DFT results

compound  symmetry  system  measured  functional  result
chalcopyrite GaCuSe₂  -  (110) plane strained biaxially by -1.6%  unstrained GaCuSe2 (I-42d): band gap 1.7 eV (experimental value quoted from Samanta)  DFT-HSE06  calculated minimum direct band gap 1.496 eV; median optical excitation energy 5.994 eV; E_strained − E_unstrained 4.510 meV atom⁻¹; ⟨σ∥⟩ (tension positive) -2.145 GPa
CaC₂-II  -  -  -  HSE12s  calculated minimum direct band gap 4.110 eV
SnPbO₃  Pm3̄m  in the unit cell of PbTiO₃  unstrained SnPbO3 (Fd-3m): band gap 2.8 eV (powder, UV-vis diffuse reflectance)  DFT-HSE06  calculated minimum direct band gap 4.041 eV
Ca₄TeSF₄  Cmmm  uniaxial strain ∥ [010]: -1.2%  -  DFT-HSE06  calculated minimum direct band gap 3.641 eV; median optical excitation energy 6.845 eV